{"formula": "TaAlC2", "sg": "P4/mmm", "case": "keeping the HfAlC2 lattice", "xc": "PBEsol", "remark": "without LO-TO splitting", "maximum zone-center phonon frequency (no LO-TO splitting) [cm^-1]": 560}
{"formula": "BaSrPdAg", "sg": "Amm2", "case": "+2% biaxial strain in the (001) plane, other dimensions held", "xc": "r2SCAN", "remark": "without LO-TO splitting", "maximum zone-center phonon frequency (no LO-TO splitting) [cm^-1]": 118}
{"formula": "CsKAuP", "sg": "P21/m", "case": "at 4 GPa", "xc": "r2SCAN", "remark": "without LO-TO splitting", "maximum zone-center phonon frequency (no LO-TO splitting) [cm^-1]": 338}
{"formula": "ordered Ge0.625Si0.375", "sg": "Cm", "case": "-2% biaxial strain parallel to (010)", "xc": "r2SCAN", "remark": "without LO-TO splitting", "maximum zone-center phonon frequency (no LO-TO splitting) [cm^-1]": 429}
{"formula": "CuAg2Sn", "sg": "I4/mmm", "xc": "HSE06", "remark": "without LO-TO splitting", "maximum zone-center phonon frequency (no LO-TO splitting) [cm^-1]": 149}
{"formula": "GaBP2", "sg": "P3m1", "xc": "PBEsol", "remark": "without LO-TO splitting", "maximum zone-center phonon frequency (no LO-TO splitting) [cm^-1]": 707}
{"formula": "SnGe3O4", "sg": "P1", "case": "+2.25% biaxial strain in the (001) plane, other dimensions held", "xc": "r2SCAN+rVV10", "remark": "without LO-TO splitting", "maximum zone-center phonon frequency (no LO-TO splitting) [cm^-1]": 584}
{"formula": "In6WO12", "sg": "R-3", "case": "ε = -3.6% along [0001], all other strain components zero", "xc": "PBEsol", "remark": "without LO-TO splitting", "maximum zone-center phonon frequency (no LO-TO splitting) [cm^-1]": 842}
{"formula": "Zn3HgS2Se2", "sg": "R3m", "xc": "Stillinger-Weber (force field)", "remark": "without LO-TO splitting", "maximum zone-center phonon frequency (no LO-TO splitting) [cm^-1]": 432}
{"formula": "ordered Al0.2Sc0.4Ga0.4N", "sg": "R-3m", "xc": "r2SCAN", "remark": "without LO-TO splitting", "maximum zone-center phonon frequency (no LO-TO splitting) [cm^-1]": 728}
{"formula": "wurtzite Si0.5Ge0.5", "sg": "P63mc", "case": "at 4 GPa", "xc": "WC", "remark": "without LO-TO splitting", "maximum zone-center phonon frequency (no LO-TO splitting) [cm^-1]": 426, "experiment": "Si0.5Ge0.5 (diamond-type random alloy, Fd-3m): highest zone-centre phonon 490 cm⁻¹ (film, 300 K, Raman scattering)"}
{"formula": "ordered Sc0.2Ga0.8N", "sg": "I4/m", "xc": "PBEsol", "remark": "without LO-TO splitting", "maximum zone-center phonon frequency (no LO-TO splitting) [cm^-1]": 636}
{"formula": "ZnCd2O3", "sg": "Cc", "xc": "MACE-MPA-0 (machine-learned potential)", "remark": "without LO-TO splitting", "maximum zone-center phonon frequency (no LO-TO splitting) [cm^-1]": 473}
{"formula": "ScInSSe", "sg": "R3m", "xc": "PBEsol", "remark": "without LO-TO splitting", "maximum zone-center phonon frequency (no LO-TO splitting) [cm^-1]": 293}
{"formula": "LiGa2Ge", "sg": "P4/mmm", "xc": "PET-OMat-S (machine-learned potential)", "remark": "without LO-TO splitting", "maximum zone-center phonon frequency (no LO-TO splitting) [cm^-1]": 317}
{"formula": "InO", "sg": "I4/mmm", "xc": "SG4", "remark": "without LO-TO splitting", "maximum zone-center phonon frequency (no LO-TO splitting) [cm^-1]": 513}
{"formula": "ZrSn2Se4Te2", "sg": "P3m1", "case": "-0.75% biaxial strain parallel to (0001)", "xc": "rVV10", "remark": "without LO-TO splitting", "maximum zone-center phonon frequency (no LO-TO splitting) [cm^-1]": 225}
{"formula": "Be4HgS5", "sg": "R3m", "xc": "r2SCAN", "remark": "without LO-TO splitting", "maximum zone-center phonon frequency (no LO-TO splitting) [cm^-1]": 656}
{"formula": "InGaS3", "sg": "Cmc21", "case": "[100] axis strained uniaxially by -2%", "xc": "HSE06+D3(BJ)", "remark": "without LO-TO splitting", "maximum zone-center phonon frequency (no LO-TO splitting) [cm^-1]": 408}
{"formula": "ordered GeS0.25Se0.25Te0.5", "sg": "R-3m", "case": "at 1.5 GPa", "xc": "PET-MAD-S 1.6 (machine-learned potential)", "remark": "without LO-TO splitting", "maximum zone-center phonon frequency (no LO-TO splitting) [cm^-1]": 237}
{"formula": "Ta6NiPt", "sg": "Pm-3", "xc": "HSE06", "remark": "without LO-TO splitting", "maximum zone-center phonon frequency (no LO-TO splitting) [cm^-1]": 279}
{"formula": "Na2LaBiSe4", "sg": "P2/m", "xc": "MACE-MPA-0 (machine-learned potential)", "remark": "without LO-TO splitting", "maximum zone-center phonon frequency (no LO-TO splitting) [cm^-1]": 183}
{"formula": "MgZrIrTl", "sg": "F-43m", "xc": "CAM-B3LYP", "remark": "without LO-TO splitting", "maximum zone-center phonon frequency (no LO-TO splitting) [cm^-1]": 278}
{"formula": "Nb2Pd", "sg": "I4/mcm", "xc": "PBEsol", "remark": "without LO-TO splitting", "maximum zone-center phonon frequency (no LO-TO splitting) [cm^-1]": 308}